NaZnZr2F11 (C2/m): calculated and measured properties

Volume: experiment: 13.96 Å³/atom (293 K, diffraction) | calculated: PBE 14.79 Å³/atom; r2SCAN 14.19 Å³/atom